| Compound | Space group | System | experiment | Theory | Remark | Result |
|---|---|---|---|---|---|---|
| sphalerite (ZnS) | - | [001]–[110] shear strain: +3.6% | unstrained ZnS (cubic, F-43m): static permittivity 8 (298 K) | GGA-PBEsol | - | low-frequency dielectric constant 9 |
| rhombohedral NiCuAl2 intermetallic | R3m | at the lattice parameters of AgCuAl2 | - | GGA-PBE | - | ρ_0λ along c 11.76 10⁻¹⁶ Ω m² |
| SnSiGe2 | Pm | Pm order with 56% unlike pairs | - | GGA-PBE | - | computed band gap E_g 0.0 eV |
| triclinic Sn4Ge4Te9S3 | P1 | - | - | rVV10 | - | unit-cell parameter a 7.771 Å; b 8.032 Å; c-axis length 10.69 Å; mass density 5.151 g/cm³; average nearest-neighbor distance 2.576 Å; minimum first-shell distance around S 2.283 Å |
| cubic hafnium molybdenum silicide HfMoSi | F-43m | - | - | PET-OMat-S (machine-learned potential) | - | volume per atom 20 Å3/atom |
| trirutile MgSb2O6 | - | +3% biaxial strain in (001), no Poisson relaxation | unstrained MgSb2O6 (P42/mnm): optical gap 4.3 eV (powder, optical) | revPBE+D3(BJ) | - | computed band gap E_g 0.8 eV |
| monoclinic ordered WSe0.5Te1.5 | Pm | - | - | DFT-LDA | - | density of states within about 0.4 eV of the Fermi energy 0.270 states/eV per atom |
| orthorhombic Ru3Ir intermetallic | Pmm2 | -1.5% (010) biaxial strain | - | PET-MAD-S 1.6 (machine-learned potential) | - | energy relative to the unstrained structure 11.35 meV atom⁻¹; average in-plane stress (tensile positive) -9.279 GPa |
| orthorhombic hafnium tungsten vanadium oxide HfWV2O8 | Cmmm | without spin polarization | - | DFT-LDA | doubtful: it includes the strain energy of another functional's geometry | total energy referenced to the ferromagnetically initialised calculation 132.0 meV per V atom |
| monoclinic In3Al3P4As2 | Cm | - | - | GGA-PBE | - | formation enthalpy -0.4 eV atom⁻¹ |
| Al5P3As2 | R3m | +4.5% biaxial strain in the (0001) plane | - | GGA-PBEsol | - | volume per atom 23 Å3/atom |
| rock-salt RbCl | Fm-3m | at the lattice parameters of KCl | unstrained RbCl (Fm-3m): band gap 8.3 eV | GW (G0W0 from LDA) | - | computed minimum direct band gap 8.041 eV |
| cubic magnesium zirconium nitride Mg4ZrN4 | P-43m | - | - | GGA-PBE | - | unit-cell parameter a 4.941 Å; mass density 3.365 g/cm³; average nearest-neighbor distance 2.119 Å |
| orthorhombic TiNbAl4 intermetallic | Amm2 | - | - | GGA-PBE | - | density of states within about 0.2 eV of the Fermi energy 0.426 states/eV per atom |
| trigonal Ge11Sn | P3m1 | - | - | GGA-PBE | - | computed band gap E_g 0.0 eV |
| hexagonal LuW6Sn6 intermetallic | P6/mmm | - | - | GGA-PBE | - | density of states within about 0.4 eV of the Fermi energy 0.535 states/eV per atom |
| 2H-SiC | P63mc | wurtzite starting geometry | band gap 3.33 eV (2H) | PBE+D3(BJ) | - | computed band gap E_g 2.3 eV |
| BiSeCl | Pnma | - | - | DFT-LDA | - | volume per atom 25 Å3/atom |
| trigonal barium lead sulfide BaPb2S3 | P-3m1 | - | - | PBE0@PBE | - | computed band gap E_g 2.3 eV |
| trigonal ordered CdS0.75Te0.25 | P3m1 | -3.6% biaxial strain in (0001), no Poisson relaxation | - | Stillinger-Weber (force field) | - | softest optical mode frequency at q = 0 (negative if unstable) 49.90 cm⁻¹ |
| monoclinic Ni2PtPd intermetallic | C2/m | - | - | GGA-PBE | - | density of states within about 0.2 eV of the Fermi energy 1.430 states/eV per atom; average Fermi velocity 2.637 10⁵ m/s; near-E_F spin polarization -68.73 %; maximum site-projected spin moment 0.814 μ_B |
| orthorhombic zirconium phosphide ZrP5 | Cmcm | - | - | PBE+D3(BJ) | - | formation enthalpy -0.5 eV atom⁻¹ |
| trigonal ordered Zr0.5Ti0.5N | P3m1 | - | - | DFT-LDA | - | density of states within about 0.4 eV of the Fermi energy 0.364 states/eV per atom |
| tetragonal RhCoAl2 intermetallic | P4/mmm | - | - | r2SCAN meta-GGA | - | unit-cell parameter a 2.920 Å; c-axis length 5.772 Å; mass density 7.279 g/cm³; average nearest-neighbor distance 2.497 Å |
| monoclinic ordered Ge0.125Si0.875 | Pm | at the lattice parameters of SnSi7 | - | r2SCAN meta-GGA | - | Debye temperature from elastic constants 581.3 K |
| hexagonal CaNi5 intermetallic | P6/mmm | - | - | CHGNet 0.3.0 (machine-learned potential) | - | bulk modulus 134 GPa |
| trigonal cesium barium hafnium sulfide Cs2BaHfS4 | P-3m1 | - | - | RPBE | - | density of states within about 0.2 eV of the Fermi energy 0.897 states/eV per atom |
| tetragonal BaSnO2S | P4/mmm | at a pressure of 2 GPa | - | GGA-PBEsol | - | volume per atom 17 Å3/atom |
| Bi5SbSeTe8 | - | sheet, -0.75% uniaxial strain along a shortest lattice vector | - | DFT-LDA | - | computed minimum direct band gap 1.105 eV |
| paraelectric LiTaO3 | - | - | LiTaO3 (rhombohedral, R3c): formation enthalpy -1416 kJ/mol (powder, 298 K, oxide melt solution calorimetry with thermochemical cycle) | GGA-PBEsol | doubtful: it includes the strain energy of another functional's geometry | formation enthalpy -2.7 eV atom⁻¹ |
| LiNa2CuSe2 | P-6m2 | -0.5% biaxial strain in the (0001) plane | - | SevenNet-l3i5 (machine-learned potential) | - | volume per atom 20 Å3/atom |
| L12 Pt3Ag | - | - | - | DFT-LDA | doubtful | average Fermi velocity 4.149 10⁵ m/s |